Computed values

HSE06 gives CoBO₃ in C2/c a Heyd–Scuseria–Ernzerhof (HSE06) bulk modulus B of 297 GPa, a HSE06 shear modulus G of 205 GPa and a Young's modulus E from the HSE06 hybrid functional of 500 GPa. HSE06 predicts that Rb₂GeTe₅ in I4/mcm has a Heyd–Scuseria–Ernzerhof (HSE06) bulk modulus B of 15 GPa, a HSE06 shear modulus G of 9 GPa and a Young's modulus E from the HSE06 hybrid functional of 22 GPa. HSE06 predicts that CrVO4-type InPO₄ has a Heyd–Scuseria–Ernzerhof (HSE06) bulk modulus B of 99 GPa, a HSE06 shear modulus G of 57 GPa and a Young's modulus E from the HSE06 hybrid functional of 144 GPa. Experimentally, it has a bulk modulus of 97 GPa (powder, synchrotron XRD in a diamond anvil cell).